Simulation summary

formula; symmetry; case; expt.; functional; result
RuNiGeSi; P2_1; -; -; r2SCAN; "a 4.643 Å; unit cell dimension b 4.646 Å; unit cell dimension c 4.707 Å; β (conventional cell) 90.42 °"
LuGa2AlO6; R3; zinc substituting for aluminum, sublattice concentration 1/4; -; PBEsol; "a 5.117 Å; unit cell dimension c 13.66 Å; average bond length at the dopant site (6 nearest neighbors) 2.055 Å; relative change in volume per atom 1.581 %"
Ga2Al2N2AsP; P2; carbon substituting for phosphorus, sublattice concentration 1/4; -; r2SCAN; "a 5.000 Å; unit cell dimension b 4.898 Å; unit cell dimension c 4.924 Å; average bond length at the dopant site (4 nearest neighbors) 1.975 Å; relative change in volume per atom -3.272 %"
LuReNiAl; F-43m; -; -; PBEsol; a 6.271 Å
layered hexagonal AlN; -; erbium substituting for aluminum, sublattice concentration 1/16; -; PBE; "a 3.363 Å; unit cell dimension c 4.240 Å; average bond length at the dopant site (5 nearest neighbors) 2.176 Å; relative change in volume per atom 4.418 %"
LaYO3; P2_1/m; -; -; LDA; "a 5.780 Å; unit cell dimension b 3.737 Å; unit cell dimension c 6.576 Å; density 6.449 g/cm^3; ⟨d_NN⟩ 2.259 Å; β (conventional cell) 90.56 °"
Pt2SSe2Te; P3m1; -; -; PBE+D3(BJ); "a 3.807 Å; unit cell dimension c 9.595 Å"
Mg2PtSi; P6_3/mmc; -; a = 4.254, c = 8.542 Å (diffraction); LDA; "a 4.245 Å; unit cell dimension c 8.397 Å"
W2MoSi6; Fmmm; -; -; PBEsol; "a 4.523 Å; unit cell dimension b 7.815 Å; unit cell dimension c 13.57 Å; density 8.757 g/cm^3; ⟨d_NN⟩ 2.589 Å; min. internuclear distance 2.582 Å"
GaAlNAs; P3m1; -; -; PBE; "a 3.620 Å; unit cell dimension c 6.033 Å; density 4.503 g/cm^3; ⟨d_NN⟩ 2.078 Å; min. internuclear distance 1.889 Å"
MgZnO2; P4/mmm; fluorine substituting for oxygen (next to 4 Mg and 2 Zn), sublattice concentration 1/16; -; PBEsol; "a 3.022 Å; unit cell dimension c 4.300 Å; average bond length at the dopant site (6 nearest neighbors) 2.238 Å; relative change in volume per atom 2.722 %"
In2NAs; P3m1; -; -; PBEsol; "a 3.878 Å; unit cell dimension c 19.56 Å"
Ti; -; (0001)-oriented slab, roughly 9 angstroms thick; -; PBEsol; "a 2.900 Å; ⟨d_NN⟩ 2.708 Å; out-of-plane distance between the outermost atoms 6.664 Å"
IrPdSi2; Pmn2_1; -; -; PBEsol; "a 3.498 Å; unit cell dimension b 5.425 Å; unit cell dimension c 6.035 Å; density 10.29 g/cm^3; ⟨d_NN⟩ 2.396 Å; min. internuclear distance 2.383 Å"
SnGeBi4Te8; Cm; -; -; PBE+D3(BJ); "a 27.67 Å; unit cell dimension b 4.361 Å; unit cell dimension c 7.565 Å; density 7.484 g/cm^3; ⟨d_NN⟩ 3.031 Å; β (conventional cell) 95.30 °"
Zn3Se2S; Imm2; Sb substituting for Se, 25% Sb; -; PBE; "a 3.870 Å; unit cell dimension b 12.23 Å; unit cell dimension c 5.890 Å; average bond length at the dopant site (4 nearest neighbors) 2.611 Å; relative change in volume per atom 3.708 %"